Simulation summary

intermetallic Pd6Zn5 (space group I4/mmm, #139), spin-orbit: if heavy by DFT-r2SCAN -> minimum eigenvalue of the electron-phonon resistivity tensor ρ_e-ph at 300 K 3.56 μΩ·cm, ratio of the resistivity along the least conductive direction to that along the most conductive 1.30, phonon-limited resistivity at 77 K from the Ziman formula (r2SCAN, including any spin-orbit correction) 0.76 μΩ·cm, (1/ρ)(dρ/dT) of the phonon-limited resistivity at 300 K in r2SCAN with any SOC correction 0.353 % per K, Drude momentum relaxation time of electrons at 300 K in r2SCAN, with any spin-orbit coupling correction included 26.7 fs, r2SCAN plasma energy including any spin-orbit correction 6.61 eV
strontium calcium aluminum germanide (SrCa2Al2Ge2) (space group Immm, #71) by DFT-r2SCAN -> minimum eigenvalue of the electron-phonon resistivity tensor ρ_e-ph at 300 K 27.26 μΩ·cm, ratio of the resistivity along the least conductive direction to that along the most conductive 13.16, phonon contribution to the resistivity at 77 K (Ziman formula, r2SCAN meta-GGA) 6.53 μΩ·cm, temperature coefficient of resistivity (TCR) due to electron-phonon scattering at 300 K, calculated with r2SCAN 0.369 % per K, Drude relaxation time at 300 K (r2SCAN) 16.2 fs, r2SCAN plasma frequency 2.58 eV
rhodium indium phosphide (Rh2InP) (space group Pmmn, #59) by DFT-PBEsol -> minimum eigenvalue of the electron-phonon resistivity tensor ρ_e-ph at 300 K 11.25 μΩ·cm, ratio of the resistivity along the least conductive direction to that along the most conductive 2.28, resistivity due to phonon scattering at 77 K, calculated with Ziman's formula 2.90 μΩ·cm, temperature coefficient of resistivity (TCR) due to electron-phonon scattering at 300 K 0.354 % per K, Drude relaxation time at 300 K 12.1 fs, unscreened plasma energy ħω_p calculated with the PBEsol functional 5.22 eV
intermetallic Fe3Co2Ga3 (space group Cmmm, #65) by DFT-PBEsol -> minimum eigenvalue of the electron-phonon resistivity tensor ρ_e-ph at 300 K 16.86 μΩ·cm, average current spin polarisation with electron–phonon scattering alone 66 %, magnitude of the average transport spin polarization (electron–phonon scattering only) 66 %, largest phonon-limited transport spin polarisation along any direction 78 %
dysprosium zirconium boride (DyZrB4) (space group P6/mmm, #191) by DFT-r2SCAN -> minimum eigenvalue of the electron-phonon resistivity tensor ρ_e-ph at 300 K 8.34 μΩ·cm, ratio of the resistivity along the least conductive direction to that along the most conductive 1.38, phonon contribution to the resistivity at 77 K (Ziman formula, r2SCAN meta-GGA) 0.69 μΩ·cm, temperature coefficient of resistivity (TCR) due to electron-phonon scattering at 300 K, calculated with r2SCAN 0.493 % per K, Drude relaxation time at 300 K (r2SCAN) 18.4 fs, r2SCAN plasma frequency 5.38 eV
Fe4Ni5Zn (space group P4/m) by DFT-PBEsol -> minimum eigenvalue of the electron-phonon resistivity tensor ρ_e-ph at 300 K 3.77 μΩ·cm, average current spin polarisation with electron–phonon scattering alone 88 %, magnitude of the average transport spin polarization (electron–phonon scattering only) 88 %, largest phonon-limited transport spin polarisation along any direction 93 %
Tb2Ni6InAl9 (space group P6/mmm) by DFT-PBEsol -> minimum eigenvalue of the electron-phonon resistivity tensor ρ_e-ph at 300 K 7.54 μΩ·cm, ratio of the resistivity along the least conductive direction to that along the most conductive 2.95, resistivity due to phonon scattering at 77 K, calculated with Ziman's formula 1.76 μΩ·cm, temperature coefficient of resistivity (TCR) due to electron-phonon scattering at 300 K 0.381 % per K, Drude relaxation time at 300 K 20.5 fs, unscreened plasma energy ħω_p calculated with the PBEsol functional 4.21 eV
titanium indium carbide (Ti2InC) (space group R-3m, #166), spin-orbit: if heavy by DFT-r2SCAN -> minimum eigenvalue of the electron-phonon resistivity tensor ρ_e-ph at 300 K 10.52 μΩ·cm, ratio of the resistivity along the least conductive direction to that along the most conductive 3.73, phonon-limited resistivity at 77 K from the Ziman formula (r2SCAN, including any spin-orbit correction) 1.27 μΩ·cm, (1/ρ)(dρ/dT) of the phonon-limited resistivity at 300 K in r2SCAN with any SOC correction 0.429 % per K, Drude momentum relaxation time of electrons at 300 K in r2SCAN, with any spin-orbit coupling correction included 25.9 fs, r2SCAN plasma energy including any spin-orbit correction 3.68 eV
C15 GdFe2 (space group Fd-3m, #227) by DFT-PBEsol -> minimum eigenvalue of the electron-phonon resistivity tensor ρ_e-ph at 300 K 29.11 μΩ·cm, average current spin polarisation with electron–phonon scattering alone -6 %, magnitude of the average transport spin polarization (electron–phonon scattering only) 6 %, largest phonon-limited transport spin polarisation along any direction 6 %
intermetallic RbAg2Au3 (space group Cmmm, #65) by DFT-r2SCAN -> minimum eigenvalue of the electron-phonon resistivity tensor ρ_e-ph at 300 K 6.66 μΩ·cm, ratio of the resistivity along the least conductive direction to that along the most conductive 3.59, phonon contribution to the resistivity at 77 K (Ziman formula, r2SCAN meta-GGA) 2.68 μΩ·cm, temperature coefficient of resistivity (TCR) due to electron-phonon scattering at 300 K, calculated with r2SCAN 0.339 % per K, Drude relaxation time at 300 K (r2SCAN) 14.8 fs, r2SCAN plasma frequency 5.30 eV
FeNi5 (space group Cmmm) by DFT-PBEsol -> minimum eigenvalue of the electron-phonon resistivity tensor ρ_e-ph at 300 K 1.93 μΩ·cm, average current spin polarisation with electron–phonon scattering alone 89 %, magnitude of the average transport spin polarization (electron–phonon scattering only) 89 %, largest phonon-limited transport spin polarisation along any direction 92 %
CoNi6Cu (space group Fm-3m) by DFT-PBEsol -> minimum eigenvalue of the electron-phonon resistivity tensor ρ_e-ph at 300 K 2.18 μΩ·cm, average current spin polarisation with electron–phonon scattering alone 89 %, magnitude of the average transport spin polarization (electron–phonon scattering only) 89 %, largest phonon-limited transport spin polarisation along any direction 89 %
strontium calcium nitride (SrCaN) (space group R3m, #160) by DFT-PBEsol -> minimum eigenvalue of the electron-phonon resistivity tensor ρ_e-ph at 300 K 7.46 μΩ·cm, ratio of the resistivity along the least conductive direction to that along the most conductive 11.95, resistivity due to phonon scattering at 77 K, calculated with Ziman's formula 1.20 μΩ·cm, temperature coefficient of resistivity (TCR) due to electron-phonon scattering at 300 K 0.397 % per K, Drude relaxation time at 300 K 66.5 fs, unscreened plasma energy ħω_p calculated with the PBEsol functional 2.62 eV
ZrN (space group R-3m) by DFT-r2SCAN -> minimum eigenvalue of the electron-phonon resistivity tensor ρ_e-ph at 300 K 17.61 μΩ·cm, ratio of the resistivity along the least conductive direction to that along the most conductive 2.99, phonon contribution to the resistivity at 77 K (Ziman formula, r2SCAN meta-GGA) 2.51 μΩ·cm, temperature coefficient of resistivity (TCR) due to electron-phonon scattering at 300 K, calculated with r2SCAN 0.440 % per K, Drude relaxation time at 300 K (r2SCAN) 7.1 fs, r2SCAN plasma frequency 4.65 eV; vs observed: ZrN (Fm-3m): plasma energy = 8.07 eV (at room temperature, by spectroscopic ellipsometry, on an epitaxial film)
hafnium mononitride (HfN) (space group P63/mmc, #194) by DFT-PBEsol -> minimum eigenvalue of the electron-phonon resistivity tensor ρ_e-ph at 300 K 17.84 μΩ·cm, ratio of the resistivity along the least conductive direction to that along the most conductive 3.33, resistivity due to phonon scattering at 77 K, calculated with Ziman's formula 4.06 μΩ·cm, temperature coefficient of resistivity (TCR) due to electron-phonon scattering at 300 K 0.424 % per K, Drude relaxation time at 300 K 6.0 fs, unscreened plasma energy ħω_p calculated with the PBEsol functional 4.95 eV; vs observed: HfN (Fm-3m): plasma energy = 8.01 eV (film, 295 K, Drude-Lorentz fit to published optical spectra)
molybdenum ruthenium aluminum boride (Mo2RuAl4B2) (space group Cmmm, #65) by DFT-PBEsol -> minimum eigenvalue of the electron-phonon resistivity tensor ρ_e-ph at 300 K 20.82 μΩ·cm, ratio of the resistivity along the least conductive direction to that along the most conductive 7.16, resistivity due to phonon scattering at 77 K, calculated with Ziman's formula 3.37 μΩ·cm, temperature coefficient of resistivity (TCR) due to electron-phonon scattering at 300 K 0.425 % per K, Drude relaxation time at 300 K 20.0 fs, unscreened plasma energy ħω_p calculated with the PBEsol functional 2.59 eV
Mg2Ni9Ga8 (space group P6/mmm) by DFT-r2SCAN -> minimum eigenvalue of the electron-phonon resistivity tensor ρ_e-ph at 300 K 3.90 μΩ·cm
magnesium nickel beryllium germanide (Mg2NiBeGe2) (space group P-4m2, #115), spin-orbit: if heavy by DFT-r2SCAN -> minimum eigenvalue of the electron-phonon resistivity tensor ρ_e-ph at 300 K 12.42 μΩ·cm, ratio of the resistivity along the least conductive direction to that along the most conductive 2.09, phonon-limited resistivity at 77 K from the Ziman formula (r2SCAN, including any spin-orbit correction) 2.26 μΩ·cm, (1/ρ)(dρ/dT) of the phonon-limited resistivity at 300 K in r2SCAN with any SOC correction 0.376 % per K, Drude momentum relaxation time of electrons at 300 K in r2SCAN, with any spin-orbit coupling correction included 11.1 fs, r2SCAN plasma energy including any spin-orbit correction 5.41 eV
Pt4HgZn3 (space group P4/mmm) by DFT-PBEsol -> minimum eigenvalue of the electron-phonon resistivity tensor ρ_e-ph at 300 K 3.05 μΩ·cm, ratio of the resistivity along the least conductive direction to that along the most conductive 1.50, resistivity due to phonon scattering at 77 K, calculated with Ziman's formula 0.78 μΩ·cm, temperature coefficient of resistivity (TCR) due to electron-phonon scattering at 300 K 0.347 % per K, Drude relaxation time at 300 K 25.8 fs, unscreened plasma energy ħω_p calculated with the PBEsol functional 6.96 eV
CoGa4 (space group R-3m) by DFT-r2SCAN -> minimum eigenvalue of the electron-phonon resistivity tensor ρ_e-ph at 300 K 8.19 μΩ·cm
rock salt scandium monobismuthide (space group Fm-3m, #225) by DFT-PBEsol -> minimum eigenvalue of the electron-phonon resistivity tensor ρ_e-ph at 300 K 17.88 μΩ·cm, ratio of the resistivity along the least conductive direction to that along the most conductive 1.00, resistivity due to phonon scattering at 77 K, calculated with Ziman's formula 2.79 μΩ·cm, temperature coefficient of resistivity (TCR) due to electron-phonon scattering at 300 K 0.363 % per K, Drude relaxation time at 300 K 32.8 fs, unscreened plasma energy ħω_p calculated with the PBEsol functional 2.89 eV
HfMn2FeCo4 (space group P4/mmm) by DFT-PBEsol -> minimum eigenvalue of the electron-phonon resistivity tensor ρ_e-ph at 300 K 14.21 μΩ·cm, average current spin polarisation with electron–phonon scattering alone -1 %, magnitude of the average transport spin polarization (electron–phonon scattering only) 1 %, largest phonon-limited transport spin polarisation along any direction 4 %
Ni7Pd (space group P4/mmm) by DFT-PBEsol -> minimum eigenvalue of the electron-phonon resistivity tensor ρ_e-ph at 300 K 2.12 μΩ·cm, average current spin polarisation with electron–phonon scattering alone 77 %, magnitude of the average transport spin polarization (electron–phonon scattering only) 77 %, largest phonon-limited transport spin polarisation along any direction 78 %
CsRbCl (space group R3m), spin-orbit: if heavy by DFT-r2SCAN -> minimum eigenvalue of the electron-phonon resistivity tensor ρ_e-ph at 300 K 8.67 μΩ·cm, ratio of the resistivity along the least conductive direction to that along the most conductive 112.34, phonon-limited resistivity at 77 K from the Ziman formula (r2SCAN, including any spin-orbit correction) 2.97 μΩ·cm, (1/ρ)(dρ/dT) of the phonon-limited resistivity at 300 K in r2SCAN with any SOC correction 0.339 % per K, Drude momentum relaxation time of electrons at 300 K in r2SCAN, with any spin-orbit coupling correction included 83.8 fs, r2SCAN plasma energy including any spin-orbit correction 2.12 eV